Calculated properties

| compound | symmetry | case | method | remark | result | observed |
|---|---|---|---|---|---|---|
| AlN: AlN with 3 N, 1 Sc and 1 Si added, and 2 Al removed, in charge state +1, structure 11ab15 | - | - | Our DFT code (PBEsol) | - | energy from the start 0.59 eV | - |
| ottemannite Sn₂S₃(001) surface | - | - | r²SCAN+rVV10 | - | surface energy 0.2 J/m2 | - |
| KAu4Sn2 | I4/mcm | (100) surface | DFT-PBE | - | work function 3.1 eV | - |
| Cu/Ir(111) under +2% strain at 0 °C | - | - | RPBE | - | d-band centre -2.09 eV; lowest exchange energy with the second layer 0.91 eV | - |
| Li₃ZnInS₄ | Pc, #7 | - | DFT (r2SCAN) | - | density 3.14 g/cm³; energy above competing phases 41 meV/atom; cohesive energy 3.45 eV/atom | - |
| Cd(HF)(AsF₆)₂ | P2₁/c, #14 | - | DFT (r2SCAN) | - | formation energy -2.3 eV/atom | - |
| Sr in 4 nm of Ga22In14N36 | - | - | HSE06 with charge correction, with the valence edge from PBE+U shifted to HSE06 | - | level above the valence edge 0.8099 eV | - |
| Os3Pd/Os(0001) at −1.5% strain, 25 °C, 1 Pa | - | - | VASP (RPBE) | - | lowest exchange energy with the second layer 1.12 eV; barrier of O + H 1.45 eV; barrier of OH + H 1.03 eV | - |
| Hf₂N₂Po | C2/c, #15 | - | hybrid DFT (HSE06) | - | theoretical least direct gap 1.56 eV | - |
| Heusler Co₂TaSn | - | - | DFT-PBEsol | - | mean surface energy of the equilibrium shape 1.70 J/m²; flatness of the equilibrium shape 1; elongation of the equilibrium shape 1; formation energy of a 5 nm particle 0.034 eV per atom | - |
| Ba₂AuGe | Imma, #74 | - | DFT-PBE | - | volume 34 Å³/atom | - |
| Si: silicon with 1 C, 1 N and 2 H added, and 1 Si removed, in charge state −1, structure b31385 | - | - | Our DFT code (PBEsol) | - | energy from the start -0.08 eV | - |
| HfO2: polar orthorhombic HfO2 with 2 La and 2 H added, and 2 Hf and 1 O removed, in charge state −2, structure 57f589 | - | - | Our DFT code (PBEsol) | - | energy from the start 0.15 eV | - |
| DyNiOsSi₂ | P4/nmm, #129 | - | DFT (r2SCAN) | 4f moments left out | net magnetic moment 0.0 μB/atom | - |
| Ag-doped ZnTe (10^16.9 cm⁻³) grown at 620 °C with an anion share of 1 | - | - | HSE (33% exact exchange) defect energies in mass action | in holes, at the solubility limit | log10 of the doping limit per cm³ 18.63 | - |
| Ca₂ZnN₂ | I4/mmm, #139 | - | r²SCAN+rVV10 | - | formation energy -0.9 eV/atom | formation enthalpy = -378.9 kJ/mol, or -0.7854 eV/atom (powder, high-temperature oxide melt drop solution calorimetry) |